We ran HSE06+D3 on GeS2 in P21/c and found that its calculated band gap is 3.31 eV. In the lab, GeS2 (phase not stated) shows a band gap of 3.4 eV.

We ran HSE06 hybrid DFT on Ag2ZnPtO4 in P2/m and found that its calculated band gap is 1.40 eV.

We ran HSE06 hybrid DFT on CdRb2Sb6Sn2Zn2 in I-42m and found that its calculated band gap is 0.84 eV.

When AgAsGeO5 in Pna2_1 is calculated with r2SCAN+rVV10, the calculated band gap is 1.75 eV.

We ran an optimally tuned hybrid with spin-orbit coupling on In2WN4 in Fd-3m and found that its calculated band gap is 2.47 eV.

When Sr3Ir2O8 in P-6 is calculated with r2SCAN meta-GGA, the calculated band gap is 1.01 eV.

We ran r2SCAN meta-GGA on CLu5N4 in P4/nmm and found that its calculated band gap is 0.00 eV.

When Mg2O8Ti3 in P6_3mc is calculated with r2SCANh, the calculated band gap is 4.11 eV.

We ran HSE06 hybrid DFT on MgP4Te in P21 and found that its calculated band gap is 0.68 eV.

When ordered Zr0.5Ti0.5O2 in P2_1 is calculated with DD-r2SCANH with spin-orbit coupling, the calculated band gap is 4.46 eV. Experiment gives Zr0.5Ti0.5O2 (alloy, Pbcn) a band gap of 3.65 eV (diffuse reflectance at room temperature).

When F3Ge5Li13Ni6O21 in Cm is calculated with r2SCAN meta-GGA, the calculated band gap is 2.62 eV.

When AlBr3Cl6Hg4Tl2 in P1 is calculated with HSEsol, the calculated band gap is 3.78 eV.

We ran HSE06 hybrid DFT on GaAlO3 in R-3 and found that its calculated band gap is 6.08 eV. When GaAlO3 (alloy, R-3c) is measured, the band gap is 6.45 eV (film, XPS energy-loss onset).

We ran HSE06 hybrid DFT on AsPt8S15 in P2/m and found that its calculated band gap is 1.11 eV.

We ran HSE06 hybrid DFT on ordered Ga0.25Al0.75Sb in I-42m and found that its calculated band gap is 1.46 eV.

We ran B3LYP on ordered Sn0.25Ge0.75Se in R3 and found that its calculated band gap is 2.12 eV.

We ran HSE06 hybrid DFT on ClInS2Sb2Se2 in C2/m and found that its calculated band gap is 1.88 eV.

When C3InTe in P-6 is calculated with HSE06 hybrid DFT, the calculated band gap is 0.00 eV.

We ran r2SCAN+rVV10 on AsCsSb in Fmmm and found that its calculated band gap is 1.12 eV.

We ran HSE06 hybrid DFT on Li2NaO4P in Pmn2_1 and found that its calculated band gap is 7.29 eV.

We ran HSE06 hybrid DFT on AlO6Sb3 in P2_1 and found that its calculated band gap is 3.57 eV.

We ran r2SCAN+rVV10 on K2O7V2Zn in P4_2/mnm and found that its calculated band gap is 3.60 eV.

When LiY2TaO6 in P21/c is calculated with HSE06 hybrid DFT, the calculated band gap is 5.87 eV.

We ran r2SCAN+rVV10 on KMgBr3 in Pnma and found that its calculated band gap is 4.73 eV.

We ran HSE06 hybrid DFT on Se2S in P21/c and found that its calculated band gap is 2.63 eV.

We ran r2SCAN meta-GGA on GaLiMg2Te4 in I-42m and found that its calculated band gap is 2.22 eV.

We ran HSE06+D3 on CF7N in P2_1/c and found that its calculated band gap is 9.40 eV.

We ran HSE06 hybrid DFT on antiperovskite HNa3Te and found that its calculated band gap is 3.53 eV.

We ran HSE06 hybrid DFT on In3Li3Pt4SnZr4 in R3m and found that its calculated band gap is 1.41 eV.

We ran HSE06 hybrid DFT on AlInMgTe4 in I-4 and found that its calculated band gap is 2.18 eV.

We ran HSE06 hybrid DFT on GeSTl in P-3m1 and found that its calculated band gap is 0.66 eV.

We ran r2SCAN meta-GGA on B4HoSc in P6/mmm (remark: 4f levels left out) and found that its calculated band gap is 0.00 eV.